Computed values

Formula; Space group; System; Method; Result; observed
Rb2KAu3Bi2; R-3m; -; HISS; "calculated largest spacing between adjacent energy levels near the Fermi level 1.496 eV; calculated E_LUMO − E_HOMO 1.496 eV"; -
Sb2SSe2; R3m; Br_S center, 1/7 substitution; HSE06+D3(BJ); "calculated largest spacing between adjacent energy levels near the Fermi level 0.558 eV; calculated E_LUMO − E_HOMO 0.000 eV"; Sb2SSe2 (alloy, Pnma): band gap = 1.25 eV (nanostructure, optical absorption)
Li2PbGeCl6; R3; -; r²SCANh; "calculated largest spacing between adjacent energy levels near the Fermi level 4.788 eV; calculated E_LUMO − E_HOMO 4.788 eV"; -
ordered Ga0.625Al0.375P0.75As0.25; Cm; -; HSE06 hybrid DFT; "calculated largest spacing between adjacent energy levels near the Fermi level 2.178 eV; calculated E_LUMO − E_HOMO 2.178 eV"; -
FrNa2AsS4; I-42m; P_S center, 1/16 substitution; r²SCANh; "calculated largest spacing between adjacent energy levels near the Fermi level 1.646 eV; calculated E_LUMO − E_HOMO 1.646 eV; net spin magnetization integrated over the cell 1 μ_B; maximum site-projected spin moment 0.364 μ_B"; -
Ag2AsOF5; Imm2; S_O center, 1/4 substitution; HISS; "calculated largest spacing between adjacent energy levels near the Fermi level 3.518 eV; calculated E_LUMO − E_HOMO 3.518 eV"; -
SrPbTeO6; P312; -; revPBE0+SOC; "calculated largest spacing between adjacent energy levels near the Fermi level 4.177 eV; calculated E_LUMO − E_HOMO 4.177 eV"; -
Rb2ThSnS4; P2/m; Na_Rb center (site 2 of 2), 1/8 substitution; DFT (PBEsol); "calculated largest spacing between adjacent energy levels near the Fermi level 1.302 eV; calculated E_LUMO − E_HOMO 1.302 eV"; -